DFT (PBEsol) gives KMnH3 [Pm-3m] (on the lattice of RbMnH3) a polycrystalline shear modulus in the Voigt-Reuss-Hill approximation of 29.72 GPa, a VRH Young's modulus of 69.17 GPa, a largest local magnetic moment (spin contribution) of 4.068 Bohr magnetons, a Poisson's ratio from the Hill-averaged bulk and shear moduli of 0.164, a polycrystalline longitudinal elastic wave velocity vl of 5.384 km s⁻¹ and an isotropic aggregate VS of 3.414 km s⁻¹.
DFT (LDA) predicts that TiTa₅Al₂C₄ [P3m1] has an E_form of -0.67 eV atom⁻¹.
vdW-DF-C09 predicts that Y₂ScInN₄ [R3m] has a calculated band-gap energy of 0.78 eV.
revTPSS gives FeCoPtNi [Pmmm] (+1.6% (010) biaxial strain, out-of-plane dimension fixed) a density of electronic states g(E) within roughly 0.2 eV on either side of the Fermi level of 0.560 states/eV per atom, an avg. Fermi velocity vF of 4.318 10⁵ m/s, a spin polarization P close to the Fermi level of -37.85 % and a largest local magnetic moment (spin contribution) of 2.947 Bohr magnetons.
DFT (r2SCAN) predicts that Y₂Sc₂AlInAs₆ [P2/m] has a mean distance between the arsenic site and the 6 closest atoms of 2.810 angstrom.
DFT (LDA) gives WCrSiN [Pmm2] a calculated band-gap energy of 0.00 eV.
WC predicts that rock-salt CsCl [Fm-3m] (remark: without LO-TO splitting) has a highest optical phonon frequency at Γ of 115 cm^-1. When CsCl (Pm-3m) is measured, the highest zone-centre phonon is 101 cm⁻¹ (film, far-infrared transmission).
DFT (PBEsol) gives Cs2SeBr6 [Fm-3m] (+1% biaxial strain in the (001) plane) a ρ_calc of 4.452 g/cm³, a mean nearest-neighbour distance of 2.844 angstrom, a shortest center-to-vertex distance in the Br coordination polyhedron of 2.576 angstrom, a d_max from Br to its first coordination shell of 2.578 angstrom and a (001) out-of-plane strain of -0.938 %.
PET-OMAD-S (machine-learned potential) predicts that WMo₃ [Cmmm] ([010] axis strained uniaxially by -3%) (remark: without LO-TO splitting) has a highest optical phonon frequency at Γ of 256 cm^-1.
DFT (PBE) gives Fe3CoNi8 [Pmmm] a net magnetic moment μ of 1.24 Bohr magnetons per atom.
DFT (r2SCAN) gives HfZrSn₂Se₈ [C2] a conduction-band effective mass of 0.61 m_0.
SevenNet-0 (machine-learned potential) predicts that Pt₁₀GaAlP₂ [Pmmm] ([100] axis strained uniaxially by +3%) has a strain-induced change in total energy of 3.150 meV/atom and a tension-positive uniaxial stress of 2.202 GPa.
PET-MAD-S 1.6+D3(BJ) (machine-learned potential) gives 2H-SiC ([1-100] axis strained uniaxially by -2%) a volume per atom of 10.1 Å3/atom. In experiments on unstrained SiC (P63mc), the volume is 10.34 Å³/atom (diffraction).
DFT (PBEsol) gives B1 KBr an E_form of -1.85 eV atom⁻¹. When KBr (Fm-3m) is measured, the formation enthalpy is -394 kJ/mol (298 K).
PET-OMat-S (machine-learned potential) predicts that cubic WO₃ (under biaxial strain of -0.8% in the (110) plane) (remark: without LO-TO splitting) has a highest optical phonon frequency at Γ of 746 cm^-1.
PET-MAD-S 1.6+D3(BJ) (machine-learned potential) predicts that ScInN₂ [R-3m] ([1-100] axis strained uniaxially by +1.2%) has a volume per atom of 11.8 Å3/atom.